{"compound": "Mo3CoB3", "space_group": "#63", "system": "substitutional Mn impurity at the Co site (MnCo), substituted fraction x = 1/6", "method": "DFT (PBEsol)", "a [Å]": 3.137, "b-axis lattice constant [Å]": 8.403, "cell length c [Å]": 10.71, "average distance from the impurity site to the 4 nearest atoms [Å]": 2.072, "ΔV/V (per-atom volumes) [%]": 0.262}
{"compound": "bismuth antimonide", "space_group": "#13", "method": "DFT (PBEsol)", "a [Å]": 4.550, "b-axis lattice constant [Å]": 8.869, "cell length c [Å]": 7.675, "theoretical density [g/cm^3]": 8.486, "mean nearest-neighbour distance [Å]": 2.966, "β (conventional cell) [deg]": 123.3, "measured": "BiSb (R-3m): density = 8.392 g/cm³ (284.15 K, specific gravity of Bi-Sb alloy)"}
{"compound": "RuNiGe2", "space_group": "P21", "method": "DFT (PBEsol)", "a [Å]": 4.700, "b-axis lattice constant [Å]": 4.760, "cell length c [Å]": 4.740, "theoretical density [g/cm^3]": 9.553, "mean nearest-neighbour distance [Å]": 2.424, "β (conventional cell) [deg]": 90.09}
{"compound": "SiGe3", "space_group": "P-4m2", "method": "DFT (r2SCAN)", "a [Å]": 3.968, "cell length c [Å]": 5.601}
{"compound": "TiNbW2Al12", "space_group": "#139", "method": "DFT (PBEsol)", "a [Å]": 5.377, "cell length c [Å]": 16.78}
{"compound": "Ga2Al2SiO8", "space_group": "Cm", "system": "N substituting for O (next to 2 Al and 1 Si), 6.25% N", "method": "DFT (r2SCAN)", "a [Å]": 12.07, "b-axis lattice constant [Å]": 2.913, "cell length c [Å]": 9.203, "average distance from the impurity site to the 3 nearest atoms [Å]": 1.865, "ΔV/V (per-atom volumes) [%]": 1.136}
{"compound": "Ti3CN2", "space_group": "#164", "system": "substitutional Cl impurity at the N site (ClN), substituted fraction x = 1/8", "method": "DFT (PBE)", "a [Å]": 3.073, "cell length c [Å]": 7.532, "average distance from the impurity site to the 6 nearest atoms [Å]": 2.390, "ΔV/V (per-atom volumes) [%]": 4.993}
{"compound": "MgCd2ZnSe4", "space_group": "#82", "method": "DFT (PBE)", "a [Å]": 6.034, "cell length c [Å]": 12.04}
{"compound": "HfZr2N3", "space_group": "#164", "method": "DFT (PBEsol)", "a [Å]": 3.204, "cell length c [Å]": 7.866}
{"compound": "In2GaAlO6", "space_group": "#187", "system": "substitutional Cd impurity at the In site (CdIn), substituted fraction x = 1/6", "method": "DFT (PBEsol)", "a [Å]": 3.301, "cell length c [Å]": 12.00, "average distance from the impurity site to the 6 nearest atoms [Å]": 2.265, "ΔV/V (per-atom volumes) [%]": 0.621}
{"compound": "CsRbNaScF6", "space_group": "#216", "method": "DFT (PBEsol)", "a [Å]": 8.695}
{"compound": "BaPd2PSb", "space_group": "#99", "method": "DFT (PBEsol)", "a [Å]": 4.328, "cell length c [Å]": 6.021, "theoretical density [g/cm^3]": 7.404, "mean nearest-neighbour distance [Å]": 2.678, "mean P–neighbor distance (5 nearest neighbors) [Å]": 2.477}
{"compound": "W3MoSe8", "space_group": "#187", "method": "PBE+D3(BJ)", "a [Å]": 3.279, "cell length c [Å]": 25.55}
{"compound": "Y3Sc4N7", "space_group": "R3m", "method": "DFT (r2SCAN)", "a [Å]": 3.306, "cell length c [Å]": 56.66}
{"compound": "ScNbIr6B", "space_group": "#216", "system": "substitutional Sn impurity at the Nb site (SnNb), substituted fraction x = 1/4", "method": "DFT (PBE)", "a [Å]": 8.055, "average distance from the impurity site to the 12 nearest atoms [Å]": 2.902, "ΔV/V (per-atom volumes) [%]": 0.606}
{"compound": "sphalerite zinc telluride", "method": "DFT (PBEsol)", "a [Å]": 6.069, "measured": "a = 6.101 Å (powder, X-ray diffraction)"}
{"compound": "SiGe2N4", "space_group": "#1", "system": "substitutional In impurity at the Ge site (InGe) (site 6 of 8), substituted fraction x = 1/8", "method": "DFT (PBEsol)", "a [Å]": 5.936, "b-axis lattice constant [Å]": 8.131, "cell length c [Å]": 8.185, "average distance from the impurity site to the 4 nearest atoms [Å]": 2.049, "ΔV/V (per-atom volumes) [%]": 2.867}
{"compound": "In2CS", "space_group": "R3m", "system": "Si substituting for In (4-fold site), 1 in 26", "method": "DFT (PBE)", "a [Å]": 3.836, "cell length c [Å]": 20.12, "average distance from the dopant site to its nearest neighbor [Å]": 1.802, "ΔV/V (per-atom volumes) [%]": -0.885}
{"compound": "Ge2N2O", "space_group": "#8", "method": "DFT (PBEsol)", "a [Å]": 5.794, "b-axis lattice constant [Å]": 9.374, "cell length c [Å]": 5.143}
{"compound": "MnP2O6", "space_group": "P-31m", "system": "F substituting for O, 1 in 18", "method": "DFT (PBEsol)", "a [Å]": 4.532, "cell length c [Å]": 4.731, "average distance from the impurity site to the 2 nearest atoms [Å]": 1.960, "ΔV/V (per-atom volumes) [%]": 2.219}
{"compound": "WGeSi", "space_group": "#12", "method": "DFT (PBEsol)", "a [Å]": 8.643, "b-axis lattice constant [Å]": 3.257, "cell length c [Å]": 12.64, "theoretical density [g/cm^3]": 11.11, "mean nearest-neighbour distance [Å]": 2.621, "β (conventional cell) [deg]": 107.1}
{"compound": "Al4SiO8", "space_group": "#12", "system": "substitutional N impurity at the O site (NO) (next to 4 Al), 6.25% N-doped", "method": "DFT (PBE)", "a [Å]": 12.08, "b-axis lattice constant [Å]": 2.891, "cell length c [Å]": 9.174, "average distance from the impurity site to the 4 nearest atoms [Å]": 2.014, "ΔV/V (per-atom volumes) [%]": 1.140}
{"compound": "arsenic(III) telluride", "space_group": "#12", "method": "PBE+D3(BJ)", "a [Å]": 14.02, "b-axis lattice constant [Å]": 4.027, "cell length c [Å]": 9.692, "theoretical density [g/cm^3]": 6.503, "mean nearest-neighbour distance [Å]": 2.744, "β (conventional cell) [deg]": 96.30, "measured": "a = 14.4 Å (300 K, on the paper's own axes), density = 6.25 g/cm³ (monoclinic)"}
{"compound": "Pb2TeS", "space_group": "#123", "system": "substitutional I impurity at the Te site (ITe), substituted fraction x = 1/8", "method": "DFT (PBEsol)", "a [Å]": 4.396, "cell length c [Å]": 6.223, "average distance from the impurity site to the 6 nearest atoms [Å]": 3.192, "ΔV/V (per-atom volumes) [%]": 0.529}
{"compound": "IrO2", "space_group": "P42/mnm", "system": "Ga substituting for Ir, 1 in 8", "method": "DFT (PBEsol)", "a [Å]": 4.485, "cell length c [Å]": 3.145, "average distance from the impurity site to the 6 nearest atoms [Å]": 1.972, "ΔV/V (per-atom volumes) [%]": -0.594}
{"compound": "Al2CoCu", "space_group": "P4/mmm", "method": "DFT (PBEsol)", "a [Å]": 2.835, "cell length c [Å]": 5.977}
{"compound": "hexagonal germanium oxide", "method": "DFT (PBEsol)", "a [Å]": 4.977, "cell length c [Å]": 5.685, "measured": "a = 4.972, c = 5.648 Å (quartz type)"}
{"compound": "hausmannite (trimanganese tetroxide)", "system": "substitutional Cu impurity at the Mn site (CuMn) (site 1 of 2), substituted fraction x = 1/12", "method": "DFT (PBE)", "remark": "not the ground state", "a [Å]": 5.822, "cell length c [Å]": 9.376, "average distance from the impurity site to the 4 nearest atoms [Å]": 2.041, "ΔV/V (per-atom volumes) [%]": -2.368}
{"compound": "LiH", "space_group": "Fm-3m", "system": "Mg substituting for Li, 1 in 27", "method": "DFT (PBE)", "a [Å]": 4.041, "average distance from the impurity site to the 6 nearest atoms [Å]": 1.977, "ΔV/V (per-atom volumes) [%]": 1.499}
{"compound": "Hf2TiVO8", "space_group": "#1", "method": "DFT (r2SCAN)", "a [Å]": 3.866, "b-axis lattice constant [Å]": 6.551, "cell length c [Å]": 6.724}
{"compound": "cobalt metal", "space_group": "#225", "system": "substitutional Pd (PdCo), substituted fraction x = 1/27", "method": "DFT (PBEsol)", "a [Å]": 3.485, "average distance from the impurity site to the 12 nearest atoms [Å]": 2.512, "ΔV/V (per-atom volumes) [%]": 1.721}
{"compound": "Sn3PbSe4", "space_group": "Pm-3m", "method": "DFT (PBEsol)", "a [Å]": 5.994}